compound, space group, functional, index of refraction, Δn, expt.
Cs2SiF6, Fm-3m, "r²SCAN, of the electrons alone, at long wavelengths", 1.403, 0.000, refractive index = 1.38 (at 589.3 nm)